First-principles data

PBEsol gives GeN₄Si₂ (space group P2₁/m, #11) a calculated band gap of 3.57 eV.
LAK gives AlB₄InMn₄ (space group Cmmm, #65) a calculated band gap of 0.00 eV.
SCAN gives PbS₂Ta (space group P6₃/mmc, #194) (-0.8% biaxial strain in the (0001) plane) a calculated band gap of 0.00 eV. Measurements on unstrained PbS2Ta (P63/mmc) find a band gap of 0 eV (a metal, no gap).
LDA predicts that Mo₃S₈W (space group Pmm2, #25) has a calculated band gap of 0.69 eV.
PW91 gives Al₂CuNi (space group P4/mmm, #123) a calculated band gap of 0.00 eV.
PBE+D3 predicts that AuK₂P (space group Cmcm, #63) has a calculated band gap of 0.91 eV.
HSE06@PBE gives BGaN₄Y₂ (space group P3m1, #156) (at 3 GPa) a calculated band gap of 1.61 eV.
PBE predicts that GePd₃Pt₃Si₂ (space group P-62m, #189) (+2.4% biaxial strain in the (0001) plane) has a calculated band gap of 0.00 eV.